HSE06 run on orthorhombic BaSr3Pd2Ag6Ga8 in No. 42 finished: calculated band-gap energy = 0.0 eV
HSE06 run on tetragonal In4GaAs5 in No. 82 finished: calculated band-gap energy = 0.5 eV [experimental value: In0.8Ga0.2As (alloy, zinc blende, F-43m): band gap = 0.52 eV (film, 300 K, photoluminescence)]
BEEF-vdW run on monoclinic Cu2In2Sb in No. 12 finished: calculated band-gap energy = 0.0 eV
HSE06 run on hexagonal CoPt5(10-10) slab in No. 189, 4.1 Å thick film finished: calculated band-gap energy = 0.0 eV
HSE06 run on rhombohedral BaPdGe2(10-10) slab in No. 166, 12.4 Å thick film finished: calculated band-gap energy = 0.0 eV
HISS run on orthorhombic VRh in No. 65 finished: calculated band-gap energy = 0.0 eV
HISS run on tetragonal CdHg2Zn2Te5(100) slab in No. 119, 6.7 Å thick film finished: calculated band-gap energy = 2.0 eV
PBEsol run on Ir8Pd in I4/mmm, (001) surface, 5.7 Å film finished: calculated band-gap energy = 0.0 eV
PBEsol run on monoclinic Cd5SSeTe3(010) slab in No. 8, 8.9 Å thick film finished: calculated band-gap energy = 1.5 eV
HSE06 run on cubic MgZrRhZn in No. 216 finished: calculated band-gap energy = 0.0 eV
HSE06 run on Au3SnBi3, thin (10-11)-oriented layer, about 14 Å thick, orientation given in the ordered crystal's axes, with antimony in place of the outermost bismuth finished: calculated band-gap energy = 0.0 eV
HSE06 run on monoclinic TiWO3(100) slab in No. 12, 5.2 Å thick film finished: calculated band-gap energy = 0.0 eV
HSE06 run on tetragonal Zr2RuGe2(100) slab in No. 127, 16.1 Å thick film finished: calculated band-gap energy = 0.0 eV
HSE06@PBE run on YAuO2 in P63/mmc, (10-10) surface, 12.2 Å film finished: calculated band-gap energy = 3.4 eV
HSE12s run on cubic Rb2AgRhCl6(110) slab in No. 225, 14.0 Å thick film finished: calculated band-gap energy = 2.3 eV
HISS run on orthorhombic Cs2AgVS4 in No. 70 finished: calculated band-gap energy = 2.8 eV